Computed values

When the magnesium zinc oxide MgZn5O6 (#156) (biaxially strained by +0.8% in the (10-10) plane) is calculated with rigid-ion Morse (force field), the average volume per atom is 11.8 Å^3/atom.
When Mn2SSe (P-6m2) (+2% uniaxial strain along [1-100]) is calculated with PBEsol (remark: doubtful), the average DOS within approximately ±0.2 eV of the Fermi level is 0.188 states/eV per atom and the ⟨vF⟩ is 3.081 10⁵ m/s.
In experiments on SSeSn (alloy, P-3m1), the band gap is 1.59 eV (nanostructure, diffuse reflectance). When SSeSn (#186) is calculated with HSE06@PBE, the calculated VBM–CBM gap is 1.41 eV.
When ordered Sr0.875Ca0.125TiO3 (#221) ((111) plane strained biaxially by +1%, remaining dimensions unchanged) is calculated with PBE (remark: doubtful), the mh* (harmonic average over directions) is 1.191 m_e.
When CHf4S5Zr2 (#8) is calculated with PBEsol, the heat of formation is -1.43 eV atom⁻¹.
When ordered GaTe0.25Se0.75 (#156) is calculated with r²SCAN+rVV10 (remark: doubtful: it includes the strain energy of another functional's geometry), the heat of formation is -0.58 eV atom⁻¹.
We ran SevenNet-l3i5 (machine-learned potential) on cubic perovskite GeO3Ti (remark: without LO-TO splitting) and found that its ω_max(Γ) is 556 cm-1.
We ran r²SCAN on ordered AlAs0.5Sb0.5 (#123) (1 GPa) and found that its average volume per atom is 20.8 Å^3/atom.
We ran PBEsol on Co5Ag2Cu intermetallic (#156) and found that its net magnetic moment μ is 1.01 μB per atom.
As measured, unstrained AlP (F-43m) has a static permittivity of 9.8 (300 K). When zinc-blende aluminum phosphide (#216) (under uniaxial strain of +0.8% in the [110] direction) is calculated with PBEsol, the static dielectric constant κ is 10.6.
When ordered GaP0.75As0.25 (#38) (+2.25% [100] uniaxial strain, lateral dimensions fixed) is calculated with HSE06@PBE, the calculated minimum direct band gap is 1.944 eV.
When B2 AlPd (5 GPa) is calculated with PET-OMAD-S (machine-learned potential) (remark: without LO-TO splitting), the ω_max(Γ) is 256 cm-1.